Q: What does r²SCAN+rVV10 give for monoclinic PuS2I2 (#12)?
A: The distance to the convex hull is 1 meV per atom.

Task: estimate the r2SCAN result for orthorhombic Sn2InPt2PdY3 (#38).
Answer: electric field gradient Vzz at Pt 35.1 ×10²¹ V/m² and Pt-site field-gradient asymmetry parameter 0.18

Task: estimate the r²SCAN+rVV10 with HSE06 band edges result for PbS(110) grown on CaPtO3(110) (remark: this method missed its lab check).
Answer: Ec(PbS) - Ec(CaPtO3) -2.17 eV

When LaPO4 (P21/c) is measured, the band gap is 8.7 eV and the optical gap is 8.0 eV (host exciton creation energy near 10 K).
Task: estimate the GW (G0W0 from r²SCAN) result for hexagonal LaPO4 (#180).
Answer: calculated direct gap Eg^dir 8.19 eV, calculated band-gap energy (incl. SOC) 8.14 eV and calculated smallest direct gap including spin–orbit coupling (SOC) 8.14 eV

Task: estimate the r2SCAN result for 197Au Mössbauer spectroscopy of monoclinic ZnAuCa2N (#11).
Answer: electric quadrupole splitting at the gold nucleus 3.12 mm/s, electric field gradient Vzz at Au 28.9 ×10²¹ V/m² and Au-site field-gradient asymmetry parameter 0.30

Q: What does r²SCAN + spin-orbit coupling give for NbCo4Ga3 (R-3m)?
A: The MCA constant is -0.25 MJ/m³ and the E_MCA is -0.038 meV per magnetic atom.

Q: What does r²SCAN + spin-orbit coupling give for tetragonal AuLaSb2 (#129) (remark: The undoped crystal's own electrons and holes change the coefficient by 10 μV/K or more up to 10²¹ per cm³ at 300 K, up to 10²¹ at 600 K and up to 10²¹ at 900 K, and the second set's often at heavier doping and lower temperature too. Those values, of which some even have their sign reversed, hang on the overlap, and on giving electrons and holes the same relaxation time. r2SCAN can close a real gap. HSE06 gives these bands no gap)?
A: The undoped Seebeck coefficient at room temperature is -12 uV/K and the undoped Seebeck coefficient at 600 K is -20 uV/K.

Q: What does r2SCAN give for V3PtC (R-3m)?
A: The plasma energy ħω_p is 2.24 eV, the RMS Fermi velocity is 2.59 ×10⁵ m/s, the ρλ is 27.0 ×10⁻¹⁶ Ω m², the smallest intraband plasma frequency is 2.19 eV, the max. plasma freq. is 2.27 eV and the ρλ along the most favorable axis is 26.2 ×10⁻¹⁶ Ω m².

Q: What does revTPSS give for cubic BSb (#216)?
A: The lattice parameter a is 5.230 Å.

Q: What does r2SCAN give for trigonal InPtRhLa (#164)?
A: The electric field gradient Vzz at Pt is 3.75 ×10²¹ V/m² and the Pt-site field-gradient asymmetry parameter is 0.00.

Q: What does r²SCAN + spin-orbit coupling give for cubic TcRb2Cl6 (#225)?
A: The MCA constant is 0.010 MJ/m³ and the E_MCA is 0.015 meV per magnetic atom.

Q: What does r²SCAN+rVV10 give for monoclinic IrSrCl6 (#15)?
A: The Ir NQCC (absolute value) is 347 MHz and the maximum iridium nuclear quadrupole resonance (NQR) frequency is 174 MHz.

Q: What does r²SCAN + spin-orbit coupling give for orthorhombic Os3MgB4 (#63) (remark: The undoped crystal's own electrons and holes change the coefficient by 10 μV/K or more up to 10²¹ per cm³ at 300 K, up to 10²¹ at 600 K and up to 10²¹ at 900 K, and the second set's often at heavier doping and lower temperature too. Those values, of which some even have their sign reversed, hang on the overlap, and on giving electrons and holes the same relaxation time. r2SCAN can close a real gap. HSE06 gives these bands no gap)?
A: The undoped Seebeck coefficient at 900 K is 1 uV/K.

Task: estimate the r²SCAN+U result for orthorhombic EuIBr (#62).
Answer: TCW 3.3 K

Q: What does r2SCAN give for hexagonal Ir3NpB2 (#191)?
A: The electric field gradient Vzz at Ir is 9.33 ×10²¹ V/m², the Ir-site field-gradient asymmetry parameter is 0.53, the Ir NQCC (absolute value) is 184 MHz, the maximum iridium nuclear quadrupole resonance (NQR) frequency is 96.2 MHz, the electric field gradient Vzz at B is -0.12 ×10²¹ V/m² and the B-site field-gradient asymmetry parameter is 0.15.

Task: estimate the r2SCAN result for Sc2InIrO8 (Cmmm).
Answer: magnetic ordering (Curie) temperature 78 K

Q: What does r2SCAN give for 193Ir Mössbauer spectroscopy of monoclinic Sn4ZnIr (#12)?
A: The electric quadrupole splitting at the iridium nucleus is 0.46 mm/s, the electric field gradient Vzz at Ir is 2.81 ×10²¹ V/m² and the Ir-site field-gradient asymmetry parameter is 0.63.

Q: What does r2SCAN give for 193Ir Mössbauer spectroscopy of tetragonal IrCo (#123)?
A: The electric quadrupole splitting at the iridium nucleus is 1.80 mm/s, the electric field gradient Vzz at Ir is 11.6 ×10²¹ V/m² and the Ir-site field-gradient asymmetry parameter is 0.00.

Q: What does r²SCAN with HSE06 band edges give for Fe_Nb in tetragonal NbGaSr2O6 (#87) (remark: further charges may be stable)?
A: The (+2/+1) level relative to the valence band maximum is 0.02 eV, the (+2/+1) level's depth below the conduction band minimum is 4.93 eV, the (0/-1) level relative to the valence band maximum is 2.13 eV and the (0/-1) level's depth below the conduction band minimum is 2.83 eV.

Q: What does r2SCAN give for SiO2 covered by RuV (remark: a learned potential made the glass)?
A: The rigid work of separation is 1.418 J m-2.

Task: estimate the PBE0 result for the V_Al-V_O associate in rhombohedral perovskite AlLaO3 (remark: the host may rearrange around v_Al–v_O(+3); the host may rearrange around v_Al–v_O(+2); a level of v_Al–v_O may be missing).
Answer: (+3/+2) level relative to the valence band maximum 0.85 eV

Q: What does r2SCAN give for monoclinic IrLi2O3 (#15)?
A: The distance between the nearest lithium and oxygen atoms is 1.98 Å and the distance between the nearest iridium and oxygen atoms is 2.00 Å.

Q: What does r²SCAN with HSE06 band edges give for Ti_Nb in cubic NbInBa2O6 (#225) (at the allowed chemical potentials that minimize its formation energy) (remark: further charges may be stable)?
A: The defect formation energy E^f for a mid-gap Fermi level is -0.65 eV.

Task: estimate the r2SCAN result for 193Ir Mössbauer spectroscopy of orthorhombic Ga2InIr2NiZr3 (#38).
Answer: electric quadrupole splitting at the iridium nucleus 6.47 mm/s, electric field gradient Vzz at Ir 41.8 ×10²¹ V/m² and Ir-site field-gradient asymmetry parameter 0.14